Simulation summary

Q: What does r2SCAN+rVV10 give for KAg₃Te₂ (C2/m) (remark: has imaginary modes; without LO-TO splitting)?
A: The highest zone-center phonon frequency is 160 cm⁻¹.

Q: What does r2SCAN+U give for Mn₄B₂S₆O₂₅ (P3̄) (remark: without LO-TO splitting)?
A: The highest zone-center phonon frequency is 1421 cm⁻¹.

Task: estimate the r2SCAN+rVV10 result for CrSe2 (P-3m1) (remark: without LO-TO splitting).
Answer: highest zone-center phonon frequency 261 cm⁻¹

Q: What does r2SCAN+U give for Sr₆CoRu₂O₁₂ (C2/m) (remark: without LO-TO splitting)?
A: The highest zone-center phonon frequency is 773 cm⁻¹.

Q: What does DFT (r2SCAN) give for CaNb₂O₆ (C2/m) (remark: without LO-TO splitting)?
A: The highest zone-center phonon frequency is 862 cm⁻¹.
Experiment gives CaNb2O6 (Pbcn) a highest zone-centre phonon of 904 cm⁻¹ (powder, FT-Raman at room temperature).

Task: estimate the DFT (r2SCAN) result for Ti₃TaN₄ (Pm3̄m) (remark: without LO-TO splitting).
Answer: highest zone-center phonon frequency 568 cm⁻¹

Q: What does r2SCAN+U give for Ba₂CoTaO₆ (Immm) (remark: has imaginary modes; without LO-TO splitting)?
A: The highest zone-center phonon frequency is 781 cm⁻¹.

Task: estimate the DFT (r2SCAN) result for zinc-blende GeSi (F4̄3m) (remark: without LO-TO splitting).
Answer: highest zone-center phonon frequency 415 cm⁻¹
In experiments on Si0.5Ge0.5 (diamond-type random alloy, Fd-3m), the highest zone-centre phonon is 490 cm⁻¹ (film, 300 K, Raman scattering).

Q: What does DFT (r2SCAN) give for Au₂(Se₂O₅)(SeO₃)₂ (C2/c) (remark: without LO-TO splitting)?
A: The highest zone-center phonon frequency is 910 cm⁻¹.

Q: What does r2SCAN+rVV10 give for TiC₂N₆H₁₂F₆ (C2/m) (remark: without LO-TO splitting)?
A: The highest zone-center phonon frequency is 3561 cm⁻¹.

Task: estimate the DFT (r2SCAN) result for r-TiAl₂ (remark: without LO-TO splitting).
Answer: highest zone-center phonon frequency 371 cm⁻¹

Q: What does DFT (r2SCAN) give for CaMg6ZnO8 (P4/mmm) (remark: without LO-TO splitting)?
A: The highest zone-center phonon frequency is 639 cm⁻¹.

Q: What does DFT (r2SCAN) give for CaCuAsO₄ (Imma) (remark: has imaginary modes; without LO-TO splitting)?
A: The highest zone-center phonon frequency is 862 cm⁻¹.

Task: estimate the r2SCAN+rVV10 result for Y₂SiCl₂ (P3̄m1) (remark: without LO-TO splitting).
Answer: highest zone-center phonon frequency 349 cm⁻¹

Task: estimate the PBEsol+U result for cavoite (CaV₃O₇) (remark: without LO-TO splitting).
Answer: highest zone-center phonon frequency 1054 cm⁻¹

Q: What does DFT (r2SCAN) give for CsBO₂ (R3̄c) (remark: without LO-TO splitting)?
A: The highest zone-center phonon frequency is 1526 cm⁻¹.